Task: estimate the DFT-PBE result for Cu.
Answer: V/N 11.9 Å^3/atom
In experiments on it, the volume is 11.81 Å³/atom (diffraction).

Q: What does DFT-PBEsol give for a (100)-oriented surface of epsilon-Au3In (thickness t = 9.4 Å)?
A: The work function φ is 4.93 eV.

Task: estimate the DFT-PBE result for orthorhombic ordered Zr0.5Ti0.5Si in Pmn21.
Answer: lattice parameter along the a axis 3.728 Å, unit-cell parameter b 6.767 Å, c 5.183 Å, D_calc 4.960 g/cm^3, mean NN distance 2.545 Å and smallest interatomic separation 2.443 Å

Q: What does DFT-PBEsol give for a (110)-oriented surface of tetragonal Mn-Co compound MnCo3 in P4/mmm (thickness t = 5.9 Å)?
A: The work function φ is 4.86 eV.

Q: What does DFT-PBEsol give for TiNiCd in P-62m?
A: The lattice parameter along the a axis is 7.430 Å and the c is 2.804 Å.

Task: estimate the DFT (LDA) result for a (100)-oriented surface of β-Sn in I41/amd (thickness t = 14.5 Å).
Answer: calculated band-gap energy 0.00 eV
Measurements on bulk Sn (I41/amd) find a band gap of 0 eV (a metal, no gap).

Task: estimate the DFT-PBEsol result for an ultrathin sheet of monoclinic HfSe2TaTe2 in Pm (1L).
Answer: calculated band-gap energy 0.00 eV

Q: What does DFT-PBEsol give for monoclinic hafnium tantalum silicide HfTaSi4 in P21/m?
A: The V/N is 15.2 Å^3/atom.

Q: What does revPBE give for C substituting for N (site 2 of 4) in α-Si3N4 in P31c (1 in 16) (remark: doubtful: it includes the strain energy of another functional's geometry)?
A: The energy of substitution is 3.12 eV.

Task: estimate the PET-OMat-S+D3(BJ) (machine-learned potential) result for an ultrathin sheet of rhombohedral InSSbTe2 in R3m (2-layer slab).
Answer: cleavage energy 0.39 J/m2

Q: What does DFT-PBE give for a (11-20)-oriented surface of rhombohedral ordered SnSe0.5Te0.5 in R-3m (thickness t = 4.4 Å)?
A: The EA is 3.68 eV.

Task: estimate the DFT-r2SCAN result for a neutral Mg-site vacancy in trigonal Mg-Y-Ag compound MgYAg in P31m (27-site supercell).
Answer: mean radial displacement of the defect's first coordination shell (positive outward) -0.015 Å and largest atomic shift in the host crystal 0.156 Å